Simulation summary

Crystal, Space group, Case, measured, Functional, Remark, Result
tetragonal CuInGeS4, I-4, neutral S vacancy defect, -, DFT (r2SCAN), -, change of the net moment by a vacancy 0.00 μB
β-HfNBr, -, -, -, optB86b-vdW, -, net moment 0.00 μB per atom
triclinic Ni7PtSi8, P-1, "(20-1) face, spin polarisation off", -, r2SCAN+rVV10, -, surface energy 2.13 J/m²
Nb3C2, Fddd, -, -, RPBE, −2.21 eV on another face, adsorption energy of O by RPBE -2.425 eV
tetragonal ZnGa2SnP4, I-42m, -, -, DFT (r2SCAN), -, energy of formation -0.39 eV per atom
monoclinic Ba2Si3O8, P21, neutral Si vacancy defect, -, DFT (r2SCAN), -, change of the net moment by a vacancy 0.00 μB
Ca3Ga3TaSi2O14, P321, -, -, DFT (r2SCAN), -, calculated least direct gap 4.85 eV
GaBO3, P3121, "neutral O vacancy, O-rich", -, hybrid DFT (HSE06), -, defect formation energy 4.86 eV
Ca3PdSb2, Pnma, -, -, hybrid DFT (HSE06), -, calculated least direct gap 0.68 eV; calculated band gap with spin-orbit coupling 0.58 eV
orthorhombic DyPtGa2, Cmcm, -, -, "r2SCAN, harmonic", -, "lowest optical phonon at Γ (negative if imaginary) by r2SCAN 75 cm⁻¹; highest phonon at Γ without the LO shift by r2SCAN 225 cm⁻¹; lowest phonon among the waves that double the cell (negative if imaginary) by r2SCAN 50 cm⁻¹; most imaginary phonon (negative, or 0 if there is none) by r2SCAN 0 cm⁻¹; top of the phonon spectrum by r2SCAN 234 cm⁻¹; mean phonon frequency by r2SCAN 131 cm⁻¹"
Ti18Si36As, Cm, no spin, -, DFT (r2SCAN), -, calculated band gap 0.00 eV
rhombohedral Mg(CH5N3)6(BH4)2, R-3, -, -, G0W0 with the Bethe-Salpeter equation (from r2SCAN), -, energy of the lowest direct exciton by G0W0 and the Bethe-Salpeter equation 6.59 eV; calculated binding energy of the exciton that the optical gap counts 1.25 eV
K2C2, I41/acd, -, -, DFT (r2SCAN), -, net moment 0.00 μB per atom
orthorhombic NbW2B4, Immm, (017) face, -, DFT (r2SCAN), -, surface energy 2.71 J/m²
monoclinic Y5Mo2O12, C2/m, (11-2) face, -, RPBE, "on (11−2), O next to Y, H to O", energy of H2O's fragments side by side in RPBE -0.79 eV
tetragonal VNi15Al4, P4/m, -, -, DFT (r2SCAN), -, energy of formation -0.40 eV per atom
SrTiGeO5, P21/c, -, -, hybrid DFT (HSE06), -, calculated band gap 4.59 eV
TaFe3Ni12, P4/mmm, -, -, DFT (r2SCAN), -, volume 11.2 Å³ per atom
monoclinic Gd12Nb3AsO28, C2/m, -, -, DFT (r2SCAN), the magnetic order is undecided, net moment 0.00 μB per atom
calcite-type CoCO3, -, -, bulk modulus = 125 GPa, r2SCAN+U, -, bulk modulus 134 GPa
tetragonal FeGaAl, P4/nmm, -, -, DFT (r2SCAN), -, root-mean-square Fermi velocity 3.74 10⁵ m/s; plasma frequency along a 0.91 eV; plasma frequency along b 0.91 eV; plasma frequency along c 0.84 eV
tetragonal Mn3Co4Ga, I4/mmm, -, -, DFT (r2SCAN), -, surface energy of the lowest termination of the easiest face 0.96 J/m²; work function of the lowest termination of the easiest face 3.79 eV
tetragonal HfTaSi, I4/mmm, -, -, DFT (r2SCAN), -, volume 17.7 Å³ per atom
orthorhombic MoO3, Pbcn, -, "MoO3 (orthorhombic alpha-MoO3, Pnma): smallest direct gap = 3.2 eV (nanostructure, diffuse reflectance spectroscopy); MoO3 (orthorhombic, Pnma): band gap = 3.03 eV (powder, UV-vis diffuse reflectance), density = 4.692 g/cm³", hybrid DFT (HSE06), -, calculated least direct gap 2.69 eV; calculated band gap with spin-orbit coupling 2.68 eV; density 4.24 g/cm³